Simulation summary

When La3In3Si (Imm2) is calculated with GGA-PBEsol, the lattice constant a is 4.475 Å, the lattice constant b is 4.499 Å, the lattice constant c is 19.86 Å, the density is 6.557 g/cm³ and the mean distance to the nearest neighbour is 2.926 Å.
We ran RPA@r²SCAN on rhombohedral Ti3NbB4 (R-3m) and found that its energy of formation is -0.41 eV/atom.
When Zr6Ge2N (P-31m) (+2% biaxial strain in the (11-20) plane) is calculated with MS-B86bl, the density of states within about 0.2 eV of the Fermi level is 0.834 states/eV per atom.
When rhombohedral ordered SnS0.4Se0.4Te0.2 (R3m) (under biaxial strain of +1.6% in the (10-10) plane) is calculated with GAM, the energy relative to the unstrained cell is 1.242 meV/atom and the mean in-plane stress, positive in tension is 0.398 GPa.
We ran GGA-PBEsol on orthorhombic CsSnI2Br (Pmmm) and found that its mean electron mass is 0.21 m_e.
We ran GGA-PBEsol on Zn2SnMg2Se5 (I4mm) and found that its density of states within about 0.2 eV of the Fermi level is 0.168 states/eV per atom.
When a sheet of ZrSnSe4 is calculated with r²SCAN, the density of states within about 0.2 eV of the Fermi level is 0.128 states/eV per atom.
When orthorhombic TiMoGe (Pnma) (external pressure of 2.5 GPa) is calculated with LDA, the theoretical band gap is 0.00 eV.
In experiments on unstrained CuO (C2/c), the volume is 10.13 Å³/atom (diffraction). When tetragonal copper(II) oxide (P4_2/mmc) (under biaxial strain of +1.5% in the (110) plane) is calculated with r²SCAN, the volume is 10.8 Å³/atom.
We ran r²SCAN on monoclinic Pb5Si4C3 (Pm) (external pressure of 0.5 GPa) and found that its volume is 22.9 Å³/atom.
We ran HSE on cubic IrPd7 (Fm-3m) and found that its volume is 14.7 Å³/atom.
We ran rev-vdW-DF2 on orthorhombic W2MoCo3 (Pmm2) and found that its density of states within about 0.2 eV of the Fermi level is 1.164 states/eV per atom.
In experiments on C4N5S3 (P-1), a = 4.446, b = 8.407, c = 9.671 Å (single crystal, 293 K, single-crystal X-ray diffraction, on the paper's own axes). When triclinic C4N5S3 (P-1) (-2% strain applied along the [010] axis) is calculated with r²SCAN+D3(BJ), the lattice constant a is 4.191 Å, the lattice constant b is 8.236 Å, the lattice constant c is 9.897 Å, the density is 2.212 g/cm³, the mean distance to the nearest neighbour is 1.427 Å and the shortest distance from S to its first shell of neighbours is 1.620 Å.
When tetragonal NiIn4 (I4_1/a) is calculated with GGA-PBEsol, the density of states within about 0.2 eV of the Fermi level is 0.438 states/eV per atom.
When rhombohedral Pb5Mg2Se2Te5 (R3m) is calculated with GGA-PBEsol, the mean electron mass is 0.19 m_e.
We ran r²SCAN on monoclinic SnWO5 (C2) (+2% strain applied along the [010] axis) and found that its lattice constant a is 12.69 Å, its lattice constant b is 4.942 Å, its lattice constant c is 5.515 Å, its density is 7.543 g/cm³, its mean distance to the nearest neighbour is 1.904 Å and its shortest distance from W to its first shell of neighbours is 1.777 Å.